- ordered LaAl₀.₅Ga₀.₅ (Pm, #6): HSE06 density of states within about 0.4 eV of the Fermi level 0.755 states/eV per atom, highest zone-centre vibration of the computed cell 272.8 cm⁻¹, energy of mixing from LaGa and LaAl in the Cmcm structure -4.476 meV/atom
- Ti-Au-Al compound TiAuAl (F4̄3m, #216): EAM (force field) elastic constant C11 79.36 GPa, elastic constant C12 86.86 GPa, elastic constant C44 -12.35 GPa
- Mg-Hf-Pt compound MgHf₂Pt₂ (Immm, #71): PET-OMat-S (machine-learned potential) (remark: without LO-TO splitting) top optical phonon 377 cm-1
- scandium copper germanide ScCuGe (P6̄2m, #189): HSE06 theoretical band gap 0.00 eV
- Cs2NaIrCl6 (Fm-3m): r²SCAN+D3(BJ) (remark: without LO-TO splitting) top optical phonon 334 cm-1
- Pt-Cu-Al compound Pt₃CuAl₂ (P3m1, #156): r²SCAN elastic constant C33 319.9 GPa, elastic constant C44 37.10 GPa, Poisson's ratio (Hill average) 0.368, longitudinal speed of sound in a polycrystal 4.298 km/s, transverse speed of sound in a polycrystal 1.964 km/s, elastic Debye temperature 269.2 K
- Fr₂AsCl₅ (I4mm, #107): r²SCAN+SOC energy of formation -1.57 eV/atom
- CaAgZnSi2 (I-4m2), +3% biaxial strain in the (001) plane: PET-OMat-S (machine-learned potential) lowest optical phonon at the zone centre (negative if imaginary) 67.47 cm⁻¹
- Ba-Sr-Sc compound Ba₂SrSc (P4mm, #99): HISS density of states within about 0.2 eV of the Fermi level 1.127 states/eV per atom, mean Fermi velocity 2.007 10⁵ m/s
- Co-Pd-Ni compound Co₃PdNi₈ (C2/m, #12): PBEsol density of states within about 0.4 eV of the Fermi level 1.270 states/eV per atom, spin polarisation near the Fermi level -67.81 %, shear modulus (Hill average) 112.0 GPa, Young's modulus (Hill average) 288.9 GPa, highest zone-centre vibration of the computed cell 310.3 cm⁻¹, largest spin moment on one atom 1.769 μB
- manganese iron osmium silicide Mn₂FeOsSi₈ (I4/mmm, #139): PBEsol (remark: doubtful: the cell and its end members may not have kept one structure) energy of mixing from MnFeSi4 and MnOsSi4 in the P4/mmm structure 9.730 meV/atom
- V6WPt (I4/mmm): HSE06 bulk modulus 248 GPa
- Ca-Zn-Al compound CaZn₂Al₂ (I4/mmm, #139): SevenNet-0 (machine-learned potential) energy of formation -0.31 eV/atom
- TeS₂ (R3̄m, #166), -1% (0001) biaxial strain: HSE06+D3 volume 24.9 Å³/atom
- silver zinc chloride Ag₂ZnCl₄ (I4̄2m, #121): r²SCAN elastic Debye temperature 78.31 K
- L-Mg₂NF, +2% (110) biaxial strain: GW (G0W0 from PBEsol) theoretical smallest direct gap 3.932 eV
- copper scandium telluride CuScTe₂ (I4̄2d, #122): SCAN+rVV10 (remark: doubtful: it includes the strain energy of another functional's geometry) energy of formation -0.66 eV/atom
- iridium boride IrB (Immm, #71): r²SCAN density of states within about 0.2 eV of the Fermi level 0.342 states/eV per atom, mean Fermi velocity 5.489 10⁵ m/s, Drude plasma energy (mean over directions) 5.561 eV, resistivity times mean free path, ρλ (mean over directions) 10.76 10⁻¹⁶ Ω m²
- Na₂GeBr₂Cl₂ (Cmmm, #65), +2% strain applied along the [010] axis: r²SCAN energy relative to the unstrained cell 1.084 meV/atom, uniaxial stress, positive in tension 0.629 GPa
- Sc₃As₂S (Immm, #71), ε_biax = -3% in the (100) plane, all other strains zero: PBEsol (remark: without LO-TO splitting) top optical phonon 331 cm-1
- rubidium palladium sulfide Rb₂PdS₂ (Immm, #71): PET-OMat-S+D3(BJ) (machine-learned potential) (remark: without LO-TO splitting) top optical phonon 318 cm-1
- silver gallium sulfide AgGaS₂ (P3m1, #156): PET-OMat-S (machine-learned potential) volume 19.5 Å³/atom; vs experiment: AgGaS2 (I-42d): volume = 21.30 Å³/atom (diffraction)
- LiGeNO (R3m): TASK mean electron mass 0.31 m_e
- V-Au compound VAu₂ (I4/mmm, #139): HISS (remark: not the ground state) theoretical band gap 0.00 eV